Computed values

Q: What does r²SCAN give for W2GeSi (P-6m2)?
A: The bulk elastic modulus is 221 GPa.

Task: estimate the PBE0@PBE result for rhombohedral GeTe.
Answer: calculated Eg 1.26 eV
In experiments on it, the optical gap is 0.5 eV.

Task: estimate the GW (G0W0 from PBE) result for B2NP (P3m1) (+1.6% uniaxial deformation along [1-100]).
Answer: calculated min. direct gap 1.699 eV

Task: estimate the GGA-PBEsol result for MoCu2Al (F-43m) (remark: without LO-TO splitting).
Answer: highest optical phonon frequency at Γ 312 cm^-1

Q: What does PET-MAD-S 1.6 (machine-learned potential) give for hexagonal diamond Si?
A: The mean atomic volume is 20.2 Å^3/atom.
In experiments on Si (Fd-3m), the volume is 20.02 Å³/atom (diffraction).

Q: What does HSE06@PBE give for CaCd2As2 (P-3m1) (same cell size and shape as CaZn2As2)?
A: The calculated Eg is 1.27 eV.

Task: estimate the DFT-LDA result for ScB2C2 (P4/mbm).
Answer: bulk elastic modulus 206 GPa

Task: estimate the MACE-MPA-0 (machine-learned potential) result for hcp Zn (P6_3/mmc) (+2.4% uniaxial deformation along [11-20]).
Answer: strain energy per atom 1.824 meV atom⁻¹ and σ (uniaxial, tension positive) 1.419 GPa

Task: estimate the GGA-PBEsol result for Heusler ScCu2In (Fm-3m).
Answer: bulk elastic modulus 111 GPa

Q: What does GGA-PBEsol give for wurtzite BP (P6_3mc) (-3.6% (11-20) biaxial strain)?
A: The vt (polycrystal) is 7.340 km s⁻¹ and the elastic Debye temperature θD is 1088 K.
Experimentally, unstrained BP (F-43m) has a Debye temperature of 985 K.

Task: estimate the GGA-PBE result for α-Mg (remark: doubtful).
Answer: average Fermi velocity 9.236 10⁵ m/s

Q: What does GW (G0W0 from PBE) give for zinc-blende BeSe (F-43m) (-2.4% uniaxial deformation along [110])?
A: The calculated min. direct gap is 5.690 eV.
In the lab, unstrained BeSe (zincblende, F-43m) shows a smallest direct gap of 5.5 eV (direct gap at zone centre).

Task: estimate the WC result for KScO2 (R-3m).
Answer: mean atomic volume 13.5 Å^3/atom

Q: What does GGA-PBEsol give for ordered Ge0.75Si0.25 (P-4m2) (-1.5% (001) biaxial strain)?
A: The mean atomic volume is 21.6 Å^3/atom.

Q: What does PET-OMat-S (machine-learned potential) give for B1 ScN (under 2 GPa)?
A: The mean atomic volume is 11.4 Å^3/atom.
Experimentally, ScN (Fm-3m) at ambient pressure has a volume of 10.94 Å³/atom (diffraction).

Task: estimate the GGA-PBE result for SrCd4 (I4/mmm).
Answer: calculated Eg 0.00 eV

Task: estimate the GGA-PBEsol result for RuOsAl2 (P4/mmm).
Answer: isotropic aggregate VP 6.090 km s⁻¹, vt (polycrystal) 3.352 km s⁻¹ and elastic Debye temperature θD 469.2 K

Task: estimate the GGA-PBEsol result for c-BAs (+1.2% (111) biaxial strain).
Answer: electron effective mass m* 0.30 m_0

Task: estimate the GGA-PBEsol result for rock-salt NbC (Fm-3m).
Answer: lattice parameter a 4.450 Å, mass density 7.908 g/cm^3, ⟨dNN⟩ 2.225 Å, shortest center-to-vertex distance in the C coordination polyhedron 2.225 Å and maximum first-shell C–neighbour separation r_max 2.225 Å
In the lab, NbC (Fm-3m) shows a = 4.469 Å (293 K) and a density of 7.82 g/cm³ (cubic, 298 K).

Task: estimate the GGA-PBEsol result for ordered Cd0.5Zn0.5S (P-4m2).
Answer: lowest optical phonon frequency at Γ (imaginary shown as negative) 67.23 cm^-1

Q: What does r²SCAN give for hexagonal WC?
A: The calculated Eg is 0.00 eV.
In the lab, it shows a band gap of 0 eV (a metal, no gap).

Q: What does GGA-PBEsol give for B2 MgAg (Pm-3m)?
A: The density of states within about 0.2 eV of the Fermi energy is 0.286 states/eV per atom, the average Fermi velocity is 12.86 10⁵ m/s, the free-carrier plasma energy averaged over all directions is 8.501 eV and the directionally averaged resistivity–mean free path product is 9.139 10⁻¹⁶ Ω m².

Task: estimate the SevenNet-l3i5 (machine-learned potential) result for Ca3BN3 (P4/mmm).
Answer: mean atomic volume 14.9 Å^3/atom
Measurements on it find a volume of 14.78 Å³/atom (diffraction).

Task: estimate the GLLB-SC result for BN (F-43m) (+2% biaxial strain in the (111) plane).
Answer: electron effective mass m* 0.40 m_0

Task: estimate the WC result for epsilon-HfH2 (I4/mmm).
Answer: density of states within about 0.2 eV of the Fermi energy 0.164 states/eV per atom and average Fermi velocity 5.140 10⁵ m/s

Q: What does GGA-PBE give for Ru2Al3 (I4/mmm) (remark: doubtful)?
A: The density of states within about 0.2 eV of the Fermi energy is 0.287 states/eV per atom.

Task: estimate the DFT-LDA result for LiBGeSe4 (I-4).
Answer: calculated min. direct gap 2.004 eV

Q: What does r²SCAN give for CsCl-type CoAl?
A: The density of states within about 0.2 eV of the Fermi energy is 0.354 states/eV per atom, the average Fermi velocity is 3.271 10⁵ m/s, the arithmetic mean of the Voigt and Reuss shear moduli is 133.4 GPa, the modulus of elasticity (Hill average) is 326.8 GPa, the elastic stiffness coefficient c11 is 329.5 GPa and the elastic stiffness coefficient c12 is 132.3 GPa.
Measurements on it find a Young's modulus of 300 GPa (B2, 250 K).

Q: What does DFT-LDA give for famatinite-type In0.25Ga0.75P (I-42m)?
A: The mean atomic volume is 21.1 Å^3/atom.

Q: What does PET-OMAD-S (machine-learned potential) give for CdAlGaS4 (I-4)?
A: The mean atomic volume is 22.1 Å^3/atom.

Task: estimate the PET-OMAD-S (machine-learned potential) result for Ti3InGe (Pm-3m).
Answer: formation enthalpy 0.11 eV/atom

Q: What does AM05 give for HfSiC2 (P3m1) (remark: doubtful: it includes the strain energy of another functional's geometry)?
A: The formation enthalpy is -0.04 eV/atom.